Simulation summary

rhombohedral CdHg3ZnS5 in R3m, at 0.5 gigapascals by PET-OMat-S (machine-learned potential) (remark: without LO-TO splitting) => highest phonon wavenumber at q = 0 (without LO–TO splitting) 305 1/cm
CoNiPd in Imm2 by PBEsol (remark: without LO-TO splitting) => highest phonon wavenumber at q = 0 (without LO–TO splitting) 253 1/cm
ZnLi3 in Pm-3m, on the lattice of ZnAg3 by HSE06 (remark: without LO-TO splitting) => highest phonon wavenumber at q = 0 (without LO–TO splitting) 395 1/cm
orthorhombic Zn2Cd3SSe4 in Imm2, (001)-plane biaxial strain: +1.5%, cell clamped out of plane by PET-OMAD-S+D3(BJ) (machine-learned potential) (remark: without LO-TO splitting) => highest phonon wavenumber at q = 0 (without LO–TO splitting) 285 1/cm
orthorhombic Cd2Zn3S3Se2 in Imm2, under biaxial strain of +1% in the (010) plane by PBEsol (remark: without LO-TO splitting) => highest phonon wavenumber at q = 0 (without LO–TO splitting) 301 1/cm
TiRhCo2 in I4/mmm, at 4.5 GPa by HSE06 (remark: without LO-TO splitting) => highest phonon wavenumber at q = 0 (without LO–TO splitting) 267 1/cm
monoclinic Zn2Si2PAs3 in C2, (001)-plane biaxial strain: +3%, cell clamped out of plane by r2SCAN (remark: without LO-TO splitting) => highest phonon wavenumber at q = 0 (without LO–TO splitting) 411 1/cm
hexagonal ScN in P-6m2 by PET-OMat-S (machine-learned potential) (remark: without LO-TO splitting) => highest phonon wavenumber at q = 0 (without LO–TO splitting) 295 1/cm; vs measured: ScN (Fm-3m): highest zone-centre phonon 340.7 cm⁻¹ (film, spectroscopic ellipsometry)